PBE0 gives CaF2 (Fm-3m) a volume of 14 Å³ per atom. Experiment gives it a volume of 13.50 Å³/atom (100 K, diffraction).
r2SCAN gives the (112) facet of Fe3Rh (#139) a surface energy of 2.3 J/m².
strained cells' stresses (r2SCAN+rVV10) predicts that CsInSb4 (C2) (temperature: 600, bands: hse06, carriers: electrons, doping: 19) has a longitudinal modulus, as AMSET was given it of 30 GPa.
r2SCAN predicts that the (010) surface of CuGaGeSiAsP3 (P1) (remark: may be polar) has a surface energy of 1.0 J/m².